Calculated properties

Crystal	Space group	System	Functional	Remark	Result	lab value
As4HfMn5	Cm	-	PBEsol	-	heat of formation -0.30 eV atom⁻¹	-
BC2Sc2	I4/mmm	neutral N interstitial, 25-atom supercell at -0.75% (001) epitaxial strain	PBEsol	-	largest displacement of a host atom 0.787 angstrom	-
W2Mo5	C2/m	(001) surface, 10.3 Å film	PBEsol	-	near-Fermi-level density of states (DOS, window half-width ≈ 0.2 eV) 0.868 states/eV per atom	-
(1 1 0)-oriented CdIn surface	P4/nmm	4.5-Å-thick slab	PBE+D3	doubtful: it includes the strain energy of another functional's geometry	surface energy σ 0.62 J/m²	-
(1 0 0)-oriented Al4Cu3 surface	C2/m	4.3-Å-thick slab	PBE	-	near-Fermi-level density of states (DOS, window half-width ≈ 0.2 eV) 0.363 states/eV per atom	-
(1 1 0)-oriented FK surface	Fm-3m	15.0-Å-thick slab	HSE06@PBE	-	calculated energy band gap 6.67 eV	bulk FK (Fm-3m): band gap 11.0 eV
ordered Mg0.5Zn0.5O	Cm	-	PBE0@PBE	-	calculated maximum bandgap in the neighbourhood of the Fermi energy 4.635 eV; calculated highest occupied to lowest unoccupied eigenvalue gap 4.635 eV	Mg0.5Zn0.5O (alloy, P63mc): band gap 4.5 eV (film)
rucklidgeite (Bi2PbTe4)	-	2D slab, layer number N = 1	optB86b-vdW	-	harmonic mean of the directional hole effective masses 0.275 m0	-